When LiAlTiSe4 [I-4] is calculated with r²SCAN, the enthalpy of formation is -1.16 eV per atom. We ran MACE-MPA-0 (machine-learned potential) on NaSbTe2 [C2/c, no. 15] and found that its shear modulus (VRH average) is 9.37 GPa, its Young's modulus (Voigt–Reuss–Hill average) is 23.26 GPa, its VRH Poisson's ratio is 0.242, its longitudinal wave velocity of the polycrystalline aggregate is 2.384 km s⁻¹, its speed of sound (shear waves, polycrystal) is 1.391 km s⁻¹ and its θD from elastic constants is 141.4 K. We ran PET-OMat-S (machine-learned potential) on Zr4Mo3 [C2/m, no. 12] and found that its lowest zone-center optical phonon frequency (negative if imaginary) is 110.4 cm⁻¹. When LuLi4 [I4/m, no. 87] is calculated with BEEF-vdW, the enthalpy of formation is 0.10 eV per atom. We ran r²SCAN on ZrTiNi2Au2Al2 [P3m1, no. 156] and found that its calculated band gap Eg is 0.00 eV. When TaCo4 [I4/m, no. 87] is calculated with PBEsol (remark: doubtful: it relaxed to a cell whose proportions differ from the given one's by over 8%), the enthalpy of formation is -0.09 eV per atom. When ZnIn4As4S [R3m, no. 160] (on the lattice of ZnGa4As4S) is calculated with HSE06, the mean distance to the closest neighbouring atom is 2.415 angstrom and the ⟨d⟩ from the In site to its 4 NNs is 2.465 angstrom. We ran DD-RSH-CAM on Hf4O4TeS3 [I4mm, no. 107] (I4mm order with 43% unlike pairs) and found that its calculated band gap Eg is 2.19 eV. Measurements on VP (P63/mmc) find a volume of 13.62 Å³/atom (diffraction). We ran PET-OMAD-S (machine-learned potential) on VP [I41md] and found that its average volume per atom is 12.9 Å³ per atom. We ran PBEsol on Rh3ReAs4 [Pm, no. 6] (-1% biaxial strain in the (001) plane) and found that its average volume per atom is 15.2 Å³ per atom. We ran PBEsol on W5TiNi2 [P-4m2] and found that its average volume per atom is 14.4 Å³ per atom. When Ti2VMo2 [R-3m, no. 166] (at 6 GPa) is calculated with PBEsol, the average volume per atom is 14.5 Å³ per atom. We ran LDA on VMnFeZn [F-43m, no. 216] (remark: doubtful: the cell isn't fully relaxed) and found that its magnetic moment per atom is 0.00 Bohr magnetons per atom. When TaNb3N4 [P21/m] (at 6 GPa) is calculated with PBEsol, the calculated band gap Eg is 0.00 eV. Measurements on unstrained FeSi2 (β, Cmce) find a band gap of 0.85 eV (direct, approximate). We ran PBEsol0 on iron disilicide (FeSi2) [Cmce, no. 64] (+3% biaxial strain in the (100) plane) and found that its calculated band gap Eg is 2.28 eV. When BaPd2As2 [P4/mmm, no. 123] (at 3 GPa) is calculated with LAK (remark: doubtful: it includes the strain energy of another functional's geometry), the H − H(I4/mmm) is -35.21 meV/atom. We ran LDA on Zn2PN3 [Cmc21] and found that its calculated Eg (direct) is 3.473 eV. When potassium hydrosulfide (KHS) [Pmc2_1, no. 26] is calculated with PBEsol, the average volume per atom is 30.7 Å³ per atom. When Sn2ZrS4Te2 [P-3m1, no. 164] is calculated with N12-SX, the calculated band gap Eg is 0.00 eV. Experiment gives BaMoO4 (I41/a) a volume of 16.67 Å³/atom (298 K, diffraction). When tetragonal barium molybdate is calculated with HSE06, the average volume per atom is 16.8 Å³ per atom. We ran r²SCAN on Cd2AsCl [R3m, no. 160] and found that its lowest zone-center optical phonon frequency (negative if imaginary) is 28.71 cm⁻¹. We ran PBEsol on TiCrIrZn [F-43m, no. 216] (-3% uniaxial strain along [001]) and found that its theoretical density is 10.86 g cm⁻³, its mean distance to the closest neighbouring atom is 2.610 angstrom, its distance from zinc to the closest atom in its first coordination shell is 2.610 angstrom, its longest Zn–X distance (X = first-shell neighbor) is 2.610 angstrom and its mean transverse strain ε_trans is 1.124 %. We ran PBEsol on ZrIrSb [P-62m] and found that its B0 is 170 GPa. When Zr6VCrMn8 [I4/mmm, no. 139] is calculated with PBEsol (remark: doubtful), the average volume per atom is 14.5 Å³ per atom. We ran PBEsol on LaSc5SiSe3S2 [Cm] and found that its average DOS within approximately ±0.4 eV of the Fermi level is 0.455 states/eV per atom. When C8H4Cr2Se8P2 [Cmce, no. 64] is calculated with r2SCAN+rVV10, the average volume per atom is 22.7 Å³ per atom. We ran PET-OMat-S (machine-learned potential) on Mg2Zr2Pt3 [R-3m, no. 166] and found that its C44 is 37.98 GPa, its VRH Poisson's ratio is 0.348, its longitudinal wave velocity of the polycrystalline aggregate is 4.019 km s⁻¹, its speed of sound (shear waves, polycrystal) is 1.941 km s⁻¹ and its θD from elastic constants is 241.8 K. We ran PET-OMat-S (machine-learned potential) on TiPdNiAl [P-6m2, no. 187] (-1% biaxial strain in the (10-10) plane) and found that its average volume per atom is 14.6 Å³ per atom. We ran PBEsol on Sc6ZrTi [Pmm2, no. 25] and found that its average DOS within approximately ±0.2 eV of the Fermi level is 1.690 states/eV per atom, its degree of spin polarisation around EF is -8.74 % and its largest local spin magnetic moment μ_spin is 0.579 Bohr magnetons. When Mg8SSe7 [P3m1, no. 156] (-4.5% biaxial strain in the (0001) plane, other dimensions held) is calculated with GW (G₀W₀@PBEsol), the calculated Eg (direct) is 4.320 eV. We ran LDA on vanadium diselenide (VSe2) [R3m, no. 160] (at 0.5 GPa) and found that its magnetic moment per atom is 0.18 Bohr magnetons per atom. Experimentally, TaSe2 (P63/mmc) at ambient pressure has a volume of 21.67 Å³/atom (diffraction). We ran rVV10 on 3R-tantalum diselenide (at 6 GPa) and found that its average volume per atom is 20.7 Å³ per atom.